DFT results

At the r²SCAN level, the Ta-Ni-Pd compound TaNi₂Pd in P4/nmm shows an average volume per atom of 13.1 Å³ per atom.

According to r²SCAN, the Sc-Zr-Al compound ScZr₂Al in I4/mmm has an average volume per atom of 21.2 Å³ per atom.

According to r²SCAN, ZrAl₂Si (zirconium aluminum silicide) in I4̄m2 has an average volume per atom of 16.4 Å³ per atom.

According to GGA-PBEsol, K2HfSi3O9 in P63/m has an average volume per atom of 14.1 Å³ per atom.

According to r²SCAN, Ni3PtGa3Al in R3 has an average volume per atom of 12.9 Å³ per atom.

According to r²SCAN, Al₁₆GeAs₁₅ in I4̄3m has an average volume per atom of 23.0 Å³ per atom.

At the r²SCAN level, Sr₃SbO in Pm3̄m shows an average volume per atom of 26.5 Å³ per atom.

At the r2SCAN+rVV10 level, Rb2Cu2ZrTe4 in C222 shows an average volume per atom of 31.2 Å³ per atom.

According to r²SCAN, Mg₃Sc₄O₆N₂ in I4/mmm has an average volume per atom of 10.9 Å³ per atom.

According to HSE, Ca3UO4(CO3)2 in C2/c has an average volume per atom of 12.3 Å³ per atom.

At the r2SCAN+rVV10 level, CaGeAs in P21/m shows an average volume per atom of 26.4 Å³ per atom.

At the r2SCAN+rVV10 level, AgScTe₂ (silver scandium telluride) in P3m1 shows an average volume per atom of 28.8 Å³ per atom.

According to r²SCAN, K₂TaNbO₆ (potassium tantalum niobium oxide) in Pm has an average volume per atom of 12.8 Å³ per atom.

According to r²SCAN, Sr₁₀Ni₅O₁₉ (strontium nickel oxide) in Immm has an average volume per atom of 13.0 Å³ per atom.

According to r²SCAN, ordered Ga₀.₂₅Al₀.₇₅N in P6₃mc has an average volume per atom of 10.7 Å³ per atom.

As measured, LiTaSiO5 (P21/c) has a volume of 11.91 Å³/atom (diffraction). According to r²SCAN, LiTaSiO₅ in Pnma has an average volume per atom of 11.5 Å³ per atom.

According to GGA-PBEsol, the Ti-Ga compound Ti₅Ga₂ in P2₁/m has an average volume per atom of 15.8 Å³ per atom.

According to r2SCAN+rVV10, Ga₂AlS₄ (gallium aluminum sulfide) in P6₃/mmc has an average volume per atom of 20.4 Å³ per atom.

According to r²SCAN, CuIn₄Nb₅O₂₀ (copper indium niobium oxide) in P1̄ has an average volume per atom of 11.8 Å³ per atom.

At the r²SCAN level, NaPuO3 in Pnma shows an average volume per atom of 13.7 Å³ per atom.

At the r²SCAN level, the Y-Co-Ga compound YCo₄Ga in Cccm shows an average volume per atom of 14.5 Å³ per atom.

As measured, Ga2O3 (C2/m) has a volume of 10.44 Å³/atom (273 K, diffraction). At the r2SCAN+rVV10 level, Ga₂O₃ (gallium oxide) in P3̄m1 shows an average volume per atom of 11.1 Å³ per atom.

At the r2SCAN+rVV10 level, Na₃Ga₃SiSe₈ in P422 shows an average volume per atom of 24.6 Å³ per atom.

At the r²SCAN level, Ti₄Ge₂N₃ in P3̄m1 shows an average volume per atom of 11.8 Å³ per atom.